Computed values

Calculations on dhcp Al (P63/mmc) (+3% biaxial strain in the (0001) plane) with MEAM (force field) yield a volume of 17.1 Å³/atom. As measured, unstrained Al (Fm-3m) has a volume of 16.41 Å³/atom (diffraction).